| formula | symmetry | system | functional | remark | result | observed |
|---|---|---|---|---|---|---|
| CdBiO2F | P21/m | - | r2SCAN+D3(BJ) | - | volume 16 A^3/atom | - |
| Fr4HgP2 | R-3m | - | r2SCAN | - | Debye temperature from elastic constants 93.36 K | - |
| ordered Hf0.5Ti0.5TaO4 | P2/m | - | PBEsol | - | computed E_gap 0.0 eV | - |
| Hg5ZnSe5Te | Pmm2 | - | PBEsol | - | formation energy -0.2 eV/atom | - |
| ZrZnPbAl | Pmmm | - | PET-OMAD-S (machine-learned potential) | - | volume 19 A^3/atom | - |
| RbInI4O12 | C2 | +1% biaxial strain in the (001) plane, other dimensions held | r2SCAN | doubtful | hole eff. mass (directional harmonic avg.) 2.914 mₑ | - |
| TiSn3SSe7 | Pm | -0.8% biaxial strain in the (001) plane | r2SCAN+D3(BJ) | - | longest Ti bond length in the first coordination shell 2.673 Å; ε⊥ (normal to the (001) plane) 0.961 % | - |
| TiCo5 | F-43m | +2.25% biaxial strain in the (001) plane | PBEsol | doubtful | mass density 8.172 g cm⁻³; nearest-neighbor distance averaged over all atoms 2.404 Å; shortest bond length from Co to its first coordination sphere 2.281 Å; longest Co bond length in the first coordination shell 2.829 Å; ε⊥ (normal to the (001) plane) -2.111 % | - |
| ordered Ba0.5Sr0.5CuSF | P4mm | - | PBEsol | - | formation energy -2.1 eV/atom | - |
| TaMoRu3Co3 | P-4m2 | - | r2SCAN+rVV10 | doubtful: it includes the strain energy of another functional's geometry | formation energy 0.0 eV/atom | - |
| CClN | Pmmn | at 4.5 GPa | mBEEF | - | electron effective mass m* 0.82 mₑ | - |
| CoPd2PtNi4 | P4/mmm | - | PBEsol | - | lowest ω_opt(Γ) (< 0 if imaginary) 108.2 cm-1 | - |
| Mg6SnO8 | Fm-3m | +1.5% biaxial strain in the (001) plane, other dimensions held | rigid-ion Morse (force field) | - | ΔE vs. the undeformed cell 4.290 meV/atom; half-trace of the in-plane stress tensor (compression negative) 4.120 GPa | - |
| La2Ag2AlInGa4 | Pmm2 | - | HISS+SOC | - | mean density of states in a window of roughly ±0.2 eV centred on EF 0.182 states/eV per atom | - |
| CF5NS2 | P-1 | +2% biaxial strain in the (100) plane | HSE06+D3 | - | lattice parameter along the a axis 4.792 Å; length of lattice vector b 7.473 Å; c-axis lattice parameter 8.102 Å; mass density 2.135 g cm⁻³; nearest-neighbor distance averaged over all atoms 1.492 Å; shortest bond length from C to its first coordination sphere 1.216 Å | CF5NS2 (P-1): a = 4.851, b = 7.407, c = 7.946 Å (single crystal, low-temperature single-crystal X-ray diffraction, on the paper's own axes) |
| K2Ge2H4ICl | Pm | - | r2SCAN | - | volume 24 A^3/atom | - |
| CoPt2Pd5 | I4/mmm | spins alternating (001) planes | BEEF-vdW | - | mean density of states in a window of roughly ±0.4 eV centred on EF 1.459 states/eV per atom; largest atomic spin magnetic moment 2.149 Bohr magnetons | - |
| Pt2Fe5Pd | Imm2 | on the lattice of Mn2Fe5Pd | r2SCAN | - | mean density of states in a window of roughly ±0.2 eV centred on EF 0.738 states/eV per atom; spin polarization ratio near the Fermi energy -65.18 %; largest atomic spin magnetic moment 2.722 Bohr magnetons | - |
| Mn5HgSe3Te3 | P3m1 | - | TM | - | net spin moment 2.1 μ_B/atom | - |
| FeAl2B2 | P4/mbm | - | SevenNet-0 (machine-learned potential) | - | formation energy -0.3 eV/atom | - |
| LiMgPtPb | F-43m | - | r2SCAN | - | mean density of states in a window of roughly ±0.2 eV centred on EF 0.261 states/eV per atom; Fermi velocity averaged over the Fermi surface 9.887 10⁵ m/s; Hill shear modulus 30.31 GPa; E_VRH 80.87 GPa; elastic tensor component C11 98.80 GPa; elastic tensor component C12 72.52 GPa | - |
| Y2RuZnC | P4/mmm | +2% biaxial strain in the (100) plane | PET-OMat-S (machine-learned potential) | - | ΔE vs. the undeformed cell 14.09 meV/atom; half-trace of the in-plane stress tensor (compression negative) 5.652 GPa | - |
| Sr2FeMoO6 | I4/m | - | r2SCAN | - | lattice parameter along the a axis 5.566 Å; c-axis lattice parameter 7.939 Å; mass density 5.713 g cm⁻³; nearest-neighbor distance averaged over all atoms 2.089 Å | a = 5.57 Å (double perovskite), density = 5714 kg/m³ (tetragonal double perovskite) |
| Cu3AsTe4 | Pmn21 | +1.5% biaxial strain in the (001) plane, other dimensions held | r2SCAN | - | nearest-neighbor distance averaged over all atoms 2.580 Å; shortest bond length from Te to its first coordination sphere 2.555 Å; longest Te bond length in the first coordination shell 2.721 Å | - |
| SnCl3Br | Pmn21 | at 1 GPa | rev-vdW-DF2 | - | hole eff. mass (directional harmonic avg.) 1.645 mₑ | - |
| ordered MgPbS1.5Se0.5 | Cmm2 | - | GAM | - | hole eff. mass (directional harmonic avg.) 0.623 mₑ | - |
| C16F8I2 | P21/c | - | r2SCAN+D3(BJ) | - | volume 15 A^3/atom | volume = 15.33 Å³/atom (123 K, diffraction) |
| TiNb3Co7Ni | R3m | - | PET-OMat-S (machine-learned potential) | - | Hill shear modulus 107.9 GPa; E_VRH 273.0 GPa; elastic tensor component C11 349.2 GPa; elastic tensor component C12 125.0 GPa; elastic tensor component C13 111.9 GPa; elastic tensor component C33 347.3 GPa | - |
| ordered Mo0.5W0.5C | P-6m2 | on the lattice of NbMoC2 | PBEsol | - | mean density of states in a window of roughly ±0.2 eV centred on EF 0.201 states/eV per atom; Fermi velocity averaged over the Fermi surface 4.918 10⁵ m/s; Hill shear modulus 246.3 GPa; E_VRH 587.5 GPa; elastic tensor component C11 587.9 GPa; elastic tensor component C12 171.8 GPa | - |
| SnHg3S4 | P-43m | - | BLYP | - | volume 31 A^3/atom | - |
| L10 AuCu | P4/mmm | - | HSE06 | doubtful: it includes the strain energy of another functional's geometry | formation energy -0.1 eV/atom | formation enthalpy = -18 kJ/mol, or -0.0932 eV per atom (at 320 K, by liquid tin solution calorimetry) |
| SrMg2Te3 | P-3m1 | - | PBEsol | - | lowest ω_opt(Γ) (< 0 if imaginary) 52.23 cm-1; strong-absorption onset (α = 10 μm⁻¹) 2.512 eV; spectral reflectance at 589 nm 31.43 %; optical constant n at 589 nm 3.546; imaginary refractive index (589 nm) 0.134; optical constant n at 193 nm 1.327 | - |